Calculations on ZnPdO3 (C2/m) with HSE06 yield a theoretical min. direct gap of 1.85 eV.

As measured, MoO3 (Pnma) has an optical gap of 3.0 eV (optical absorption). As measured, MoO3 (orthorhombic alpha-MoO3, Pnma) has a smallest direct gap of 3.2 eV (nanostructure, diffuse reflectance spectroscopy). With HSE06, we obtain for orthorhombic molybdenum(VI) oxide (Pmc2_1) a theoretical min. direct gap of 3.09 eV and a theoretical SOC-corrected band gap of 3.09 eV.